Task: estimate the PBEsol result for a neutral O vacancy (3-fold site) in Zn2HfSnO6 (R3) (40-atom cell, from the pure elements).
Answer: defect formation enthalpy ΔHf 4.4 eV

Q: What does r2SCAN give for SrPbTi2O6 (Fm-3m) (remark: doubtful)?
A: The direction-averaged hole mass mh (harmonic mean) is 1.392 m_0.

Task: estimate the PBE+D3(BJ) result for a free-standing 2D crystal of SnSSe (P3m1) (2 layers thick) (remark: doubtful).
Answer: ionization potential (IP) 6.4 eV

Task: estimate the PW91 result for a Se(Cl) center in Na2HCl (R-3m) (-0.8% biaxial strain in the (0001) plane (cubic {111}), 1 in 7 substituted) (remark: doubtful: it includes the strain energy of another functional's geometry).
Answer: substitution energy E_sub 3.4 eV

Task: estimate the PBEsol result for alpha-quartz SiO2 (P3221).
Answer: mean atomic volume 13 Å^3/atom
Experiment gives it a volume of 12.58 Å³/atom (diffraction).

Q: What does HSE06@PBE give for the (0 1 0) facet of In2AlN3 (Imm2) (10.2 Å thick layer)?
A: The electron affinity (EA) is 4.2 eV.

Q: What does PBEsol give for RuPt3 (Imm2)?
A: The mean atomic volume is 15 Å^3/atom.

Task: estimate the PBEsol result for the (1 0 0) facet of rutile TiO2 (P42/mnm) (4.6 Å thick layer).
Answer: electron affinity (EA) 4.7 eV
Experiment gives TiO2 (rutile, P42/mnm) an electron affinity of 3.9 eV (approximate).